{"compound": "La2PdCu", "space_group": "Fm-3m", "method": "hybrid DFT (HSE06)", "formation energy [eV/atom]": -0.52}
{"compound": "ScOBr", "space_group": "C2/m", "method": "r2SCAN+D3(BJ)", "formation energy [eV/atom]": -3.15}
{"compound": "Nb2TaMo2", "space_group": "I4/mmm", "method": "hybrid DFT (HSE06)", "remark": "doubtful: it includes the strain energy of another functional's geometry", "formation energy [eV/atom]": -0.07}
{"compound": "SrAuAs", "space_group": "P-6m2", "method": "hybrid DFT (HSE06)", "formation energy [eV/atom]": -0.98}
{"compound": "HfNi", "space_group": "P4/nmm", "method": "MACE-MPA-0 (machine-learned potential)", "formation energy [eV/atom]": -0.36, "measured": "HfNi (Cmcm): formation enthalpy = -96.7 kJ/mol (by direct synthesis calorimetry)"}
{"compound": "NaCdGaTe3", "space_group": "Cm", "method": "DFT-PBEsol", "formation energy [eV/atom]": -0.44}
{"compound": "K2TeBr4I2", "space_group": "I4/m", "method": "PET-OMat-S (machine-learned potential)", "formation energy [eV/atom]": -1.08}
{"compound": "IrRuCuAl", "space_group": "F-43m", "method": "DFT (r2SCAN)", "formation energy [eV/atom]": -0.27}